Compound & Space group & System & Functional & Remark & Result & observed \\
\hline
TiZrSe$_{3}$Te & Cm & -3% biaxial strain in the (100) plane & TM & - & DOS within ~0.2 eV of E$_{F}$ 0.249 states/eV per atom & - \\
InScN$_{2}$ & P3m1 & -3.6% uniaxial strain along [0001], other dimensions held & DFT-r2SCAN & - & average nearest-neighbor distance 2.108 Å; shortest bond length from N to its first coordination sphere 2.071 Å; distance from nitrogen to the furthest atom in its first coordination sphere 2.228 Å & - \\
MgGeIn$_{2}$Ga$_{2}$O$_{8}$ & Cm & - & DFT-PBEsol & - & calculated band-gap energy 1.11 eV & - \\
Cu$_{2}$Pt$_{3}$Ba & P6/mmm & +2.4% uniaxial strain along [0001], other dimensions held & DFT-PBEsol & - & DOS within ~0.2 eV of E$_{F}$ 0.469 states/eV per atom; strain-induced change in total energy 5.901 meV per atom; uniaxial tensile stress (negative in compression) 5.571 GPa & - \\
Al$_{2}$ZnW & I-4m2 & - & DFT-PBEsol & - & ΔH$_{f}$ -0.09 eV atom⁻¹ & - \\
BaLiOH & P4/nmm & - & HLE16 & doubtful & hole effective mass m$_{h}$* harmonically averaged over directions 1.060 m₀ & - \\
Mn$_{2}$Mg$_{5}$Se$_{3}$Te$_{4}$ & R3m & - & PET-OMat-S+D3(BJ) (machine-learned potential) & - & compression modulus 42 GPa & - \\
Ni$_{9}$PtFe$_{2}$ & P4/mmm & - & EAM (force field) & without LO-TO splitting & highest Γ-point phonon frequency 309 cm^-1 & - \\
Co$_{3}$Nb$_{2}$Si & P6$_{3}$/mmc & - & HSE12s & - & calculated band-gap energy 0.00 eV & - \\
Mg$_{5}$Na & P6/mmm & - & DFT-HSE06 & - & compression modulus 26 GPa & - \\
NiMo$_{4}$Ru & P3m1 & - & SevenNet-0 (machine-learned potential) & - & V/N 14.9 Å³ per atom & - \\
CoMn$_{3}$Y$_{2}$Si$_{4}$ & P-4m2 & - & SevenNet-l3i5 (machine-learned potential) & - & min. optical phonon freq. at Γ (imag. as negative) 100.6 cm^-1 & - \\
AgTi$_{2}$ & I4/mmm & - & MACE-MPA-0 (machine-learned potential) & - & ΔH$_{f}$ -0.07 eV atom⁻¹ & formation enthalpy = -6.901 kJ/mol (powder, direct synthesis calorimetry) \\
BiTlS$_{2}$ & R3m & - & DFT-PBEsol & - & hole effective mass m$_{h}$* harmonically averaged over directions 0.246 m₀; VRH shear modulus G 18.98 GPa; polycrystalline Young's modulus (Hill) 49.62 GPa; C$_{11}$ 70.48 GPa; C$_{12}$ 29.94 GPa & - \\
AlB2-type WB$_{2}$ & - & - & SCAN & - & V/N 8.7 Å³ per atom & volume = 8.03 Å³/atom (diffraction) \\
Pt$_{4}$NbSSe$_{9}$ & P3m1 & - & optB88-vdW & - & DOS within ~0.4 eV of E$_{F}$ 0.264 states/eV per atom & - \\